r2SCAN+rVV10 run on GaS(0001) (P63/mmc) with a BaCl2(001) (Pnma) overlayer finished: W_sep = 0.236 J/m2, minimum atom–atom distance between film and substrate = 3.32 Å, potential step due to the interface dipole = 0.134 eV
r2SCAN+rVV10 run on Fm-3m Pd(110) on I41/amd TbPO4(100) (remark: this method failed a lab check: work of separation) finished: W_sep = 0.966 J/m2
r2SCAN+rVV10 run on Cmcm BaPd(111) on Pnma TlAgTe(100) (remark: this method failed a lab check: work of separation) finished: W_sep = 1.04 J/m2
r2SCAN+rVV10 with HSE06 band edges run on Pt(110) (Fm-3m) contact on Rb3AuO(110) (Pm-3m) (remark: this method failed a lab check: a barrier's change between two metals on one substrate) finished: E_c − E_F at the interface = 0.293 eV, E_F − E_v at the interface = 0.679 eV
r2SCAN+rVV10 run on Y3Al5O12(100) (Ia-3d) with a HoTl(100) (Pm-3m) overlayer (remark: this method failed a lab check: work of separation) finished: W_sep = 2.33 J/m2
r2SCAN+rVV10 run on Ge(111) (Fd-3m) with a SrMg2Bi2(0001) (P-3m1) overlayer finished: W_sep = 1.15 J/m2, minimum atom–atom distance between film and substrate = 2.67 Å, potential step due to the interface dipole = -1.50 eV
a dielectric-dependent hybrid with spin–orbit coupling run on PbZr0.25Ti0.75O3/SrHf0.75Sn0.25O3 heterojunction grown on PbZr0.25Ti0.75O3(001) finished: valence-band edge of PbZr0.25Ti0.75O3 above that of SrHf0.75Sn0.25O3 = 1.46 eV, theoretical bandgap of PbZr0.25Ti0.75O3 = 2.48 eV, theoretical bandgap of SrHf0.75Sn0.25O3 = 6.83 eV
r²SCAN run on orthorhombic Cu3Sn (Cmcm, #63) finished: bulk modulus K = 125 GPa [experimental value: bulk modulus = 113.8 GPa (by the pulse-echo method)]
r²SCAN run on a-Al2O3 with a HfPd metal gate (remark: a learned potential made the glass) finished: work function of the metal surface exposed by separating the interface = 3.70 eV, rigid work of separation = 2.50 J/m2
r2SCAN+rVV10 with HSE06 band edges run on SrSiO3(100) (C2/c)/Ca3V2O8(100) (C2/m) interface, fit 2 finished: valence-band edge of SrSiO3 above that of Ca3V2O8 = -0.598 eV, conduction-band edge of SrSiO3 above that of Ca3V2O8 = 0.857 eV
r2SCAN+rVV10 run on KO(111) (Cmce) with an Al(110) (Fm-3m) overlayer finished: minimum atom–atom distance between film and substrate = 3.36 Å, potential step due to the interface dipole = 2.29 eV
r2SCAN+rVV10 run on Pt5Se4(001) (P21/c) with a Cu(111) (Fm-3m) overlayer finished: W_sep = 1.98 J/m2, minimum atom–atom distance between film and substrate = 2.38 Å, contact potential = -0.444 eV
HSE06 with r2SCAN's spin-orbit shift run on SrFI on SnS finished: theoretical bandgap of SnS = 2.13 eV, theoretical bandgap of SrFI = 5.42 eV
r2SCAN+rVV10 with HSE06 band edges run on Fm-3m YN(100) on F-43m GaAs(100) finished: valence-band edge of YN above that of GaAs = -1.37 eV, conduction-band edge of YN above that of GaAs = -1.61 eV
HSE06 with spin–orbit coupling run on Al0.1875Ga0.8125As0.5625Sb0.4375/Al0.6875Ga0.3125As0.625Sb0.375 heterojunction grown on GaAs(001) finished: conduction-band edge of Al0.6875Ga0.3125As0.625Sb0.375 above that of Al0.1875Ga0.8125As0.5625Sb0.4375 = -0.118 eV, valence-band edge of Al0.1875Ga0.8125As0.5625Sb0.4375 above that of Al0.6875Ga0.3125As0.625Sb0.375 = 0.276 eV, theoretical bandgap of Al0.1875Ga0.8125As0.5625Sb0.4375 = 1.09 eV, theoretical bandgap of Al0.6875Ga0.3125As0.625Sb0.375 = 1.25 eV
r2SCAN+rVV10 run on AgScO2(01-12) (R-3m) with an Au(100) (Fm-3m) overlayer, fit 3 finished: minimum atom–atom distance between film and substrate = 2.36 Å, potential step due to the interface dipole = 0.720 eV
r2SCAN+rVV10 run on P-3m1 SrMg2Bi2(0001) on Fm-3m PbTe(111), fit 3 finished: W_sep = 0.846 J/m2, minimum atom–atom distance between film and substrate = 2.85 Å, potential step due to the interface dipole = -0.460 eV
r²SCAN run on rhombohedral Ca2Pb3O8 (R-3m, #166) finished: volume = 15.3 Å3/atom
r2SCAN+rVV10 with HSE06 band edges run on Sb2S3(100) (Pnma)/Sr3As4(110) (Fdd2) interface finished: valence-band edge of Sb2S3 above that of Sr3As4 = -0.841 eV, conduction-band edge of Sb2S3 above that of Sr3As4 = -0.187 eV
r2SCAN+rVV10 with HSE06 band edges run on KCl(100) (Fm-3m)/NaRhO2(10-14) (R-3m) interface finished: valence-band edge of KCl above that of NaRhO2 = -3.17 eV, conduction-band edge of KCl above that of NaRhO2 = 0.176 eV
r2SCAN+rVV10 run on Cu(111) (Fm-3m) with a BaAg2(011) (Imma) overlayer finished: W_sep = 1.77 J/m2, minimum atom–atom distance between film and substrate = 2.49 Å, contact potential = -2.66 eV
r2SCAN+rVV10 with HSE06 band edges run on 1L-WSi2N4/1L-MoSi2N4 (remark: this method failed a lab check: barrier for holes) finished: valence-band edge of MoSi2N4 above that of WSi2N4 = -0.293 eV
r2SCAN+rVV10 run on Cu2ZnSnS4(001) (I-4) with a KMgF3(100) (Pm-3m) overlayer, fit 2 finished: W_sep = 0.563 J/m2, minimum atom–atom distance between film and substrate = 2.02 Å, potential step due to the interface dipole = -0.128 eV
r2SCAN+rVV10 run on NaLuS2(10-14) (R-3m) with a Cu(100) (Fm-3m) overlayer, fit 3 finished: minimum atom–atom distance between film and substrate = 2.49 Å, potential step due to the interface dipole = 1.35 eV